Calculated properties

* BaSnBr₄ (No. 129): rVV10 volume 33.1 Å³/atom
* Pd₂Pt₂SeSTe₂ (No. 156): PET-OMat-S (machine-learned potential) volume 20.2 Å³/atom
* Fe3AlB (Pm-3m): LAK (remark: doubtful) volume 12.1 Å³/atom
* CuZr (No. 8): EAM (force field) (remark: doubtful: it relaxed to a cell whose proportions differ from the given one's by over 8%) volume 18.2 Å³/atom
* cubic zinc sulphide, -1% [111] uniaxial strain: DFT (LDA) volume 18.5 Å³/atom; vs expt.: unstrained ZnS (F-43m): volume 19.84 Å³/atom (diffraction)
* Sn₂GeSi₅ (No. 6): GFN1-xTB (tight binding) volume 24.3 Å³/atom
* Rb₂MnTe₂ (No. 72): DFT-PBE volume 41.0 Å³/atom; vs expt.: volume 39.08 Å³/atom (diffraction)
* ZrMg (No. 221): EAM (force field) volume 21.6 Å³/atom
* W₃MoS₁₂ (No. 123): DFT-PBEsol volume 24.9 Å³/atom
* ScBiO₂Se (No. 107): DFT-PBE volume 17.1 Å³/atom
* W₄Se₇Te (No. 156), biaxially strained by +2% in the (0001) plane: GFN1-xTB (tight binding) volume 19.5 Å³/atom
* Nb₂AlC MAX phase (No. 194), biaxially strained by +2% in the (112̄0) plane: PET-OMat-S (machine-learned potential) volume 15.2 Å³/atom
* scandium nitride (No. 225), +2% [111] uniaxial strain: DFT-PBEsol volume 11.3 Å³/atom; vs expt.: unstrained ScN (Fm-3m): volume 10.94 Å³/atom (diffraction)
* GaAlN₂ (No. 187): DFT (LDA) volume 10.2 Å³/atom
* KLaHf₂O₆ (No. 121), +1.5% [001] uniaxial strain: MACE-MPA-0+D3(BJ) (machine-learned potential) volume 13.7 Å³/atom
* low cristobalite (silica): BKS (force field) volume 13.2 Å³/atom; vs expt.: volume 14.27 Å³/atom (diffraction)
* Y₂GeSiO₇ (No. 8), -1.5% [001] uniaxial strain: DFT-r2SCAN volume 13.5 Å³/atom
* Fe₂InO₄ (No. 166), biaxially strained by +3% in the (0001) plane: PET-OMat-S (machine-learned potential) volume 12.9 Å³/atom
* manganese telluride (No. 194): DFT-PBE (remark: not the ground state) volume 23.1 Å³/atom; vs expt.: MnTe (Fm-3m): volume 26.73 Å³/atom (diffraction)
* mercurous bromide (No. 139): r2SCAN+D3(BJ) volume 30.4 Å³/atom; vs expt.: volume 30.00 Å³/atom (diffraction)
* Na₄CdTl₃ (No. 115), biaxially strained by -2% in the (100) plane: PET-OMAD-S (machine-learned potential) volume 24.4 Å³/atom
* Co₃Pd₃Sn₂ (No. 160): MACE-MPA-0 (machine-learned potential) volume 15.0 Å³/atom
* WC-type chromium monocarbide, biaxially strained by -3% in the (0001) plane: DFT-PBE volume 7.9 Å³/atom
* Li₅Cl₄Br (No. 139), at 16 GPa: PW91 volume 13.4 Å³/atom